Simulation summary

We ran r2SCAN+rVV10 on zircon-type YPO₄ (remark: the highest of several in any direction) and found that its LO phonon at Γ is 1189 cm⁻¹.
When cubic ZrTe₃O₈ in Ia3̄ is calculated with HSE06 hybrid DFT, the volume is 15.7 Å³/atom. Measurements on ZrTe3O8 (Ia-3) find a volume of 15.06 Å³/atom (293 K, diffraction).
We ran DFT (PBEsol) on hexagonal WC and found that its lattice constant c is 2.828 Å. In the lab, it shows a = 2.9, c = 2.831 Å (hexagonal, MoC type).
We ran r2SCAN0 on monoclinic NaSb in P2₁/c and found that its formation energy is -0.50 eV/atom. In experiments on it, the formation enthalpy is -66.2 kJ/mol, or -0.343 eV/atom.
We ran LAK on M'-YTaO₄ and found that its calculated least direct gap is 5.13 eV. Measurements on YTaO4 (C2/c) find an optical gap of 5.0 eV (single crystal, absorption edge from Tauc plots of polarized transmittance).
When α-Al₂O₃ in R3̄c is calculated with PBEsol, at 300 K with vibrations, on the crystal relaxed again in that, the volume is 8.7 Å³/atom. In the lab, it shows a volume of 8.48 Å³/atom (diffraction).
When rhombohedral V₂O₃ is calculated with HSEsol, the spin moment of V is 1.44 μB. Experimentally, it has an ordered moment of 1.2 μB (for V).
When orthorhombic CaTa₂O₆ (structure from r2SCAN relaxation) is calculated with r2SCAN with spin-orbit coupling, by independent particles and with the shift to HSE06's gap, at 589 nm, the refractive index is 2.12 and the birefringence is 0.0937.
When layered LiVO₂ in R3̄m is calculated with r2SCAN meta-GGA (remark: in its own antiferromagnetic order), the net magnetic moment is 0.00 μB/atom.
We ran B3LYP on hexagonal K₂ReH₉ in P6̄2m and found that its lattice constant a is 9.665 Å and its lattice constant c is 5.662 Å. Experimentally, K2ReH9 (P-62m) has a = 9.607, c = 5.508 Å (hexagonal).
We ran HSE06 hybrid DFT on tetragonal LaCoGe₃ in I4mm and found that its lattice constant a is 4.325 Å and its lattice constant c is 9.788 Å. As measured, it has a = 4.351, c = 9.872 Å (tetragonal BaNiSn3 type, 300 K, powder X-ray diffraction).
When orthorhombic Sr₂Nb₂O₇ in Cmc2₁ is calculated with BLYP, the lattice constant a is 3.995 Å, the lattice constant b is 27.647 Å and the lattice constant c is 5.881 Å. Measurements on it find a = 3.933, b = 26.726, c = 5.683 Å (on the paper's own axes).
We ran DD-r2SCANH with spin-orbit coupling on Ba5Nb4O15 in P-3m1 (on the r2SCAN structure) and found that its calculated least direct gap is 4.92 eV. When Ba5Nb4O15 (P-3m1) is measured, the smallest direct gap is 3.9 eV (powder, diffuse reflectance).
When orthorhombic CeTe₃ in Cmcm is calculated with HSE06+D3, the volume is 29.2 Å³/atom. In the lab, CeTe3 (Ama2) shows a volume of 31.13 Å³/atom (diffraction).
When bixbyite In2O3 in Ia-3 is calculated with PBEsol, Reuss's bound at 300 K, on the crystal relaxed again in that, the bulk modulus is 153 GPa. When it is measured, the bulk modulus is 184 GPa (powder, synchrotron XRD in diamond anvil cell at room temperature).
We ran G0W0@r2SCAN on rhombohedral Na₂SrGeS₄ in R3c (structure from r2SCAN relaxation) and found that its calculated band gap is 4.68 eV. Measurements on Na2SrGeS4 (R3c) find a band gap of 3.8 eV (powder, optical absorption edge).